Computed values

crystal & space group & system & functional & result & measured \\
\hline
HfNb5N6 & P-31m & - & GGA-PBEsol & average DOS within approximately ±0.4 eV of the Fermi level 0.363 states/eV per atom & - \\
ordered In$_{0.75}$Al$_{0.25}$P & No. 156 & - & HSE & calculated VBM–CBM gap 1.8 eV & In0.75Al0.25P (alloy, P63mc): band gap = 2.05 eV (nanostructure, 300 K, cathodoluminescence) \\
CaMg$_2$Sb$_2$ & No. 164 & +2.4% biaxial strain in the (10-10) plane & GGA-PBEsol & strain energy E$_s$ 7.762 meV per atom; mean in-plane stress (negative in compression) 1.804 GPa & - \\
Co2Pt5NiSi8 & Cm & - & GGA-PBEsol & atomic volume 14 Å3/atom & - \\
SrO & No. 225 & on the lattice of BaO & revPBE+D3(BJ) & C44 49.21 GPa & - \\
CsInMoWO$_8$ & No. 156 & - & RPBE & atomic volume 23 Å3/atom & - \\
LaTiNO$_2$ & No. 51 & - & r²SCAN & electron effective mass 0.50 m₀ & - \\
AgNi & No. 123 & -1.2% uniaxial strain along [001] & r²SCAN & magnetic moment 0.2 Bohr magnetons per atom & - \\
MgCdSe2 & P3m1 & on the lattice of MgCdS2 & LDA & lowest zone-center optical phonon frequency (negative if imaginary) -25.29 cm^-1 & - \\
HfSi3C2Ge2 & P3m1 & - & GGA-PBEsol & formation enthalpy 0.1 eV/atom & - \\
AuAgSn & No. 160 & - & TPSS & calculated VBM–CBM gap 0.0 eV & - \\
GeSi$_2$N$_4$ & No. 6 & +2% uniaxial strain along [010], other dimensions held & LDA & uniaxial tensile stress (negative in compression) 9.503 GPa & - \\
Al$_4$Te$_2$SeS & No. 156 & - & PBE+D3(BJ) & a-axis length 3.854 Å; lattice constant c 16.46 Å; crystallographic density D$_x$ 3.720 g/cm3; mean distance to the closest neighbouring atom 2.517 Å & - \\
CsMnAs & No. 129 & - & GGA-PBE & calculated VBM–CBM gap 0.0 eV & - \\
NaHHf$_2$O$_5$ & No. 8 & - & HSEsol & calculated VBM–CBM gap 4.3 eV & - \\
BaB$_2$ZrO$_6$ & No. 148 & -3% biaxial strain in the (0001) plane, other dimensions held & HSE06@PBE & calculated direct band gap 6.992 eV & - \\